Computed values

[r2SCANh] PbLi2GeS4 in I-42m, tetragonal: calculated least direct gap = 3.22 eV
[diffusion Monte Carlo] α-molybdic anhydride, on the r2SCAN+rVV10 structure: cohesive energy = 5.40 eV per atom [lab value: cohesive energy = 2136 kJ/mol (orthorhombic, atomization energy at 0 K)]
[revPBE+D3] perovskite lanthanum scandium oxide: calculated least direct gap = 3.99 eV [lab value: band gap = 6.0 eV (onset of optical conductivity)]
[AM05] delta′-Al3Li: volume = 15.9 Å³ per atom
[r2SCANh] alpha-Fe2O3 in R-3c: volume = 10.0 Å³ per atom [lab value: volume = 10.06 Å³/atom (diffraction)]
[vdW-DF2] ferroelectric sodium nitrite: elastic constant C33 = 67.2 GPa, elastic constant C44 = 13.0 GPa, elastic constant C66 = 10.2 GPa
[LDA] potassium triniobate in Cmcm, orthorhombic: lattice constant a = 3.768 Å, lattice constant b = 20.817 Å, lattice constant c = 8.798 Å [lab value: a = 3.799, b = 21.16, c = 8.903 Å (diffraction, on the paper's own axes)]
[r2SCAN+D3] ZrLa2S5 in Pnma, orthorhombic: volume = 21.8 Å³ per atom [lab value: volume = 21.71 Å³/atom (100 K, diffraction)]
[r2SCAN+D4] orthorhombic heptachromium tricarbide (remark: in its own antiferromagnetic order): net magnetic moment = 0.00 μB per atom
[mBJ] dilead trioxide in P21/c, monoclinic, on the r2SCAN structure: calculated band gap = 1.69 eV
[vdW-DF2] EuGe2-type strontium digermanide: volume = 28.3 Å³ per atom [lab value: volume = 25.11 Å³/atom (diffraction)]
[BEEF-vdW] tiemannite (mercury(II) selenide): volume = 31.9 Å³ per atom [lab value: volume = 27.98 Å³/atom (diffraction)]
[B3LYP] CoSc2 in I4/mcm, tetragonal: volume = 19.5 Å³ per atom [lab value: volume = 19.04 Å³/atom (diffraction)]
[PBE+D3] rutile MgF2 in P42/mnm (remark: the highest polar mode's): TO phonon at Γ = 440 cm⁻¹
[PBE+D3] C16 Zr2Ni in I4/mcm: formation energy = -0.35 eV per atom [lab value: formation enthalpy = -93.61 kJ/mol (298 K, direct synthesis calorimetry)]
[HSE] magnesium tetraboride in Pnma, orthorhombic: calculated band gap = 0.69 eV